DFT results

formula; space group; system; method; remark; result; experimental value
Cu₄Te₂SeS; No. 121; -; r2SCAN+rVV10; -; net magnetic moment μ 0.00 μ_B/atom; -
Ir10Au16Be14Zn4Al; I4/m; -; DFT-r2SCAN; -; formation energy from the elements -0.39 eV per atom; -
SnCo₂As; No. 14; (010) surface plane; r2SCAN+rVV10; -; work function φ 4.72 eV; -
LaYbTiN3; C2/c; -; DFT-r2SCAN; -; formation energy from the elements -1.64 eV per atom; -
VCuTl₂Se₄; No. 5; start: r²SCAN; GW (G₀W₀@r2SCAN); -; theoretical bandgap 1.19 eV; -
Ta2AlB6; P6/mmm; -; DFT-PBEsol; -; net magnetic moment μ 0.00 μ_B/atom; -
GaCoPt₂; No. 139; (112) surface plane, slab: large; RPBE; -; energy of oxygen adsorption with the revised Perdew–Burke–Ernzerhof (RPBE) functional 0.67 eV; -
Os₂ThP₂; No. 129; (103) surface plane; DFT-r2SCAN; -; γ_surf 1.61 J m⁻²; -
RbTa7Mo2N10; P-6m2; -; r2SCAN+rVV10; -; volume per atom 11.1 Å^3/atom; -
Ag3SiTe3; P-3; -; r2SCAN+rVV10; -; net magnetic moment μ 0.00 μ_B/atom; -
LiPa2TaO8; C2221; -; DFT-r2SCAN; -; volume per atom 13.8 Å^3/atom; -
YBa₂Na₂B₃N₆; No. 69; -; DFT-HSE06; -; "theoretical minimum direct band gap 3.05 eV; theoretical band gap with SOC 2.87 eV; mass per unit volume 4.09 g/cm^3; ΔE vs. competing phases 81 meV/atom"; -
Al₅MgLu₅SiO₁₈; No. 4; -; DFT-r2SCAN; -; net magnetic moment μ 0.00 μ_B/atom; -
GdBO₃; No. 62; -; DFT-r2SCAN; the magnetic order is undecided; "largest atomic magnetic moment 6.88 μB; μ0M 0.00 T; min(E_non-FM) − EFM 0.0 meV per magnetic atom"; GdBO3 (C2/c): saturation moment per atom 1.32 μB (powder, 2 K, magnetisation saturated in 9 T)
Hf₁₆Mg₁₆PN₃₁; No. 42; -; r2SCANh; -; volume per atom 11.3 Å^3/atom; -
MnTiO3; R3c; -; DFT-HSE06; -; formation energy from the elements -2.71 eV per atom; MnTiO3 (R-3): formation enthalpy -2.8077 eV/atom (298 K)
fct PtFe; -; -; DFT-r2SCAN; -; "mass per unit volume 14.98 g/cm^3; ΔE vs. competing phases -49 meV/atom; cohesive energy 5.51 eV per atom; N(EF) 0.62 per eV per atom"; PtFe (tetraferroplatinum, P4/mmm): density 15.07 g/cm³
AlAuPd₈; No. 83; -; DFT-r2SCAN; the magnetic order is undecided; "largest atomic magnetic moment 0.08 μB; μ0M 0.04 T; modulus of the electron spin polarization P(EF) 17 %; min(E_non-FM) − EFM 0.0 meV per magnetic atom"; -
Bi₂Hf₂N; No. 139; (001) surface plane; vdW-DF-cx; -; work function φ 4.65 eV; -
kesterite ZnCu₂SiTe₄; -; -; DFT-HSE06; -; formation energy from the elements -0.32 eV per atom; -
Cs4Ni6BC27Te8; Pm; -; DFT-r2SCAN; -; theoretical bandgap 0.00 eV; -
Ga₂CdAg₃Te₆; No. 6; -; OFR2; -; volume per atom 30.6 Å^3/atom; -
PtGe3O8; P2; -; DFT-r2SCAN; -; net magnetic moment μ 0.00 μ_B/atom; -
Ba₂Mo₂O₅HF₇; No. 2; -; DFT-r2SCAN; -; "mass per unit volume 4.78 g/cm^3; ΔE vs. competing phases 9 meV/atom; cohesive energy 5.14 eV per atom"; -